At the SCAN level, ThCr2Si2-type Pd2BaAs2 shows a calculated E_gap of 0.0 eV. In the lab, it shows a band gap of 0 eV (a metal, no gap). According to DFT-PBEsol, a two-dimensional crystal of ZrS2 has a calculated E_gap of 1.0 eV. According to HSE06@PBE, trigonal Te has a calculated E_gap of 0.6 eV. When it is measured, the band gap is 0.32 eV (300 K, direct). At the DFT (LDA) level, a two-dimensional crystal of GeSb2Te4 shows a calculated E_gap of 0.3 eV. According to HSEsol, w-BN (P63mc) has a calculated E_gap of 6.4 eV. As measured, BN (h-BN, P63/mmc) has a band gap of 6.1 eV. At the PBE0@PBE level, α-CsCl (Pm-3m) (+1% biaxial strain in the (111) plane) shows a calculated E_gap of 7.4 eV. In experiments on unstrained CsCl (Pm-3m), the band gap is 8.3 eV. At the vdW-DF-cx level, Mo2W2S3Se5 (P3m1) (under an applied pressure of 2 GPa) shows a calculated E_gap of 0.5 eV. At the HSEsol level, NbLaBa2O6 (Fm-3m) shows a calculated E_gap of 4.5 eV. According to DFT-PBE, PdNiLi4As4 (C2/m) ((001) plane strained biaxially by +1%, remaining dimensions unchanged) has a calculated E_gap of 0.0 eV. According to HSE06@PBE, Cd2SSe (Cm) has a calculated E_gap of 1.5 eV. At the PBE0 level, Ga3AsSb2 (Imm2) (+1.8% [010]/[001] shear strain) shows a calculated E_gap of 1.3 eV. According to DFT-r2SCAN, HgSn3Se4 (R-3m) (lattice parameters set to Pb3HgSe4 values) has a calculated E_gap of 0.0 eV.